## LaCo5 (No. 66), uniaxially strained by -3.6% along [010], zero transverse strain
DFT-LDA results
remark: doubtful
density of electronic states g(E) within roughly 0.4 eV on either side of the Fermi level: 1.617 states/eV per atom
spin polarisation near the Fermi level: -35.87 %
energy relative to the unstrained structure: 10.48 meV/atom

## FePt3 (P4/mmm), +0.75% biaxial strain in the (001) plane
DFT (PBEsol) results
density of electronic states g(E) within roughly 0.4 eV on either side of the Fermi level: 0.932 states/eV per atom
highest spin moment of any atom: 3.202 μB
energy relative to the unstrained structure: 1.434 meV/atom
mean in-plane stress σ_∥ (positive = tensile): 2.062 GPa
experimental value: unstrained FePt3 (Pm-3m): ordered moment 3.3 μB (for Fe)

## TaMo5N6 (C2/m), +2.4% uniaxial strain along [010]
DFT (PBEsol) results
density of electronic states g(E) within roughly 0.4 eV on either side of the Fermi level: 0.439 states/eV per atom
energy relative to the unstrained structure: 7.616 meV/atom
longitudinal stress in uniaxial tension (+) or compression (−): 10.36 GPa

## HfTi3AlN3 (No. 187)
optB88-vdW results
density of electronic states g(E) within roughly 0.4 eV on either side of the Fermi level: 0.307 states/eV per atom

## hexagonal Mn5Si3 (P63/mcm)
DFT (PBEsol) results
density of electronic states g(E) within roughly 0.4 eV on either side of the Fermi level: 0.963 states/eV per atom
spin polarisation near the Fermi level: 0.39 %
highest spin moment of any atom: 2.658 μB
experimental value: ordered moment 2.3 μB (for Mn, the largest of the sites' moments)

## Pd3Ni5Si8 (No. 8)
DFT (PBE) results
density of electronic states g(E) within roughly 0.4 eV on either side of the Fermi level: 0.298 states/eV per atom

## MnRu3 (No. 123)
r2SCAN meta-GGA results
remark: doubtful
density of electronic states g(E) within roughly 0.4 eV on either side of the Fermi level: 0.887 states/eV per atom
highest spin moment of any atom: 3.297 μB

## ZrTi2SnTe8 (No. 12), -1.5% axial strain in the [010] direction
PBE+D3(BJ) results
density of electronic states g(E) within roughly 0.4 eV on either side of the Fermi level: 0.518 states/eV per atom
energy relative to the unstrained structure: 0.832 meV/atom
longitudinal stress in uniaxial tension (+) or compression (−): -0.640 GPa